Computed values

Crystal & Space group & System & measured & Theory & Remark & Result \\
\hline
scandium indium aluminum nitride (Sc$_{4}$InAl$_{2}$N$_{7}$) & R3m, no. 160 & +1.5% uniaxial strain along [1-100] & - & GGA-PBE & - & energy relative to the unstrained cell 2.231 meV/atom; uniaxial stress, positive in tension 4.463 GPa \\
niobium zirconium oxide (Nb$_{3}$ZrO$_{8}$) & Cmmm, no. 65 & - & - & GGA-PBEsol & doubtful & density of states within about 0.4 eV of the Fermi level 0.819 states/eV per atom \\
rubidium magnesium manganese fluoride (Rb$_{3}$MgMn$_{2}$F$_{9}$) & P6$_{3}$/mmc, no. 194 & - & - & PBE+U & - & formation energy -3.19 eV per atom \\
indium gallium aluminum oxide (In$_{2}$GaAlO$_{6}$) & P$\bar{6}$m2, no. 187 & - & - & PW91 & - & volume 11.7 Å³ per atom \\
LaTaO$_{4}$ (lanthanum tantalate) & Cmc2$_{1}$, no. 36 & - & - & GGA-PBE & doubtful & mean electron effective mass 2.04 electron masses \\
Ge$_{2}$SbScSe$_{5}$ & - & sheet, -1% biaxial strain in its plane & - & r²SCAN & doubtful & ionization potential 4.69 eV \\
Nb2AsP3 & Cm & - & - & GGA-PBE & doubtful & shear modulus (Hill average) 99.76 GPa; Young's modulus (Hill average) 243.4 GPa; Poisson's ratio (Hill average) 0.220; longitudinal speed of sound in a polycrystal 6.888 km/s; transverse speed of sound in a polycrystal 4.127 km/s; elastic Debye temperature 531.7 K \\
W-Ta-Al compound WTaAl$_{10}$ & P312, no. 149 & - & - & GGA-PBEsol & - & volume 15.5 Å³ per atom \\
Hf$_{4}$C$_{3}$N & Cmmm, no. 65 & -1.5% uniaxial strain along [100] & - & GGA-PBEsol & - & volume 11.9 Å³ per atom \\
tin silicide (SnSi$_{7}$) & P$\bar{4}$3m, no. 215 & - & - & GGA-PBE & - & lattice constant a 5.612 Å; density 2.963 g/cm³; mean distance to the nearest neighbour 2.413 Å; shortest distance from Sn to its first shell of neighbours 2.546 Å; longest distance from Sn to its first shell of neighbours 2.546 Å \\
cubic strontium hafnate & - & at 4.5 GPa & - & rSCAN & - & volume 13.5 Å³ per atom \\
hydrophilite (calcium chloride) & - & - & static permittivity = 10.5 (deformed rutile) & GGA-PBEsol & - & static dielectric constant 7.2 \\
L12 Ni$_{3}$Mn & Pm$\bar{3}$m, no. 221 & - & - & GGA-PBEsol & - & density of states within about 0.2 eV of the Fermi level 1.141 states/eV per atom; mean Fermi velocity 2.193 10⁵ m/s; spin polarisation near the Fermi level 12.26 %; shear modulus (Hill average) 106.2 GPa; Young's modulus (Hill average) 271.3 GPa; elastic constant C11 289.3 GPa \\
Ge3Hf3N8 & P-6 & - & - & TPSS & - & mean electron effective mass 0.32 electron masses \\
WMoS$_{3}$Se & Cm, no. 8 & +1.5% biaxial strain in the (100) plane, other dimensions held & - & GFN1-xTB (tight binding) & doubtful: it relaxed to a cell whose proportions differ from the given one's by over 8% & hole mass (harmonic mean over directions) 0.801 m_e; energy relative to the unstrained cell 5.019 meV/atom; mean in-plane stress, positive in tension 2.949 GPa \\
cubic barium stannate & - & -0.75% uniaxial strain along [110] & - & rigid-ion Morse (force field) & - & lowest optical phonon at the zone centre (negative if imaginary) 139.3 cm⁻¹ \\
HfO$_{6}$RuSr$_{2}$ & P4/mbm, No. 127 & - & - & SevenNet-0 (machine-learned potential) & - & highest zone-centre vibration of the computed cell 781.1 cm⁻¹; energy relative to the I4/m order -5.096 meV/atom \\
AsSbSeTe$_{2}$ & - & sheet, +1.5% biaxial strain in its plane & - & MACE-MPA-0 (machine-learned potential) & - & lowest optical phonon at the zone centre (negative if imaginary) 47.02 cm⁻¹ \\
Mn3Sn & P63/mmc & +1.6% biaxial strain in the (0001) plane & - & GGA-PBEsol & - & strain normal to the (0001) plane -0.900 % \\
Se (selenium) & P3$_{1}$21, no. 152 & - & volume = 27.10 Å³/atom (diffraction) & revPBE+D3 & - & volume 26.0 Å³ per atom \\
strontium hafnium titanium oxide (Sr$_{2}$HfTiO$_{6}$) & I4/m, no. 87 & - & - & SevenNet-0 (machine-learned potential) & - & formation energy -3.30 eV per atom \\
Au2AgIn & P-6m2 & - & - & GGA-PBE & - & formation energy -0.01 eV per atom \\
Ag-In compound Ag$_{2}$In & Cm, no. 8 & +1.2% biaxial strain in the (001) plane & - & MACE-MPA-0 (machine-learned potential) & - & energy relative to the unstrained cell 1.058 meV/atom; mean in-plane stress, positive in tension 0.696 GPa \\
rutile VO2 & P42/mnm & - & VO2 (monoclinic M1, P21/c): bulk modulus = 194 GPa (single crystal, 300 K, single-crystal XRD equation of state) & r²SCAN & - & bulk modulus 245 GPa \\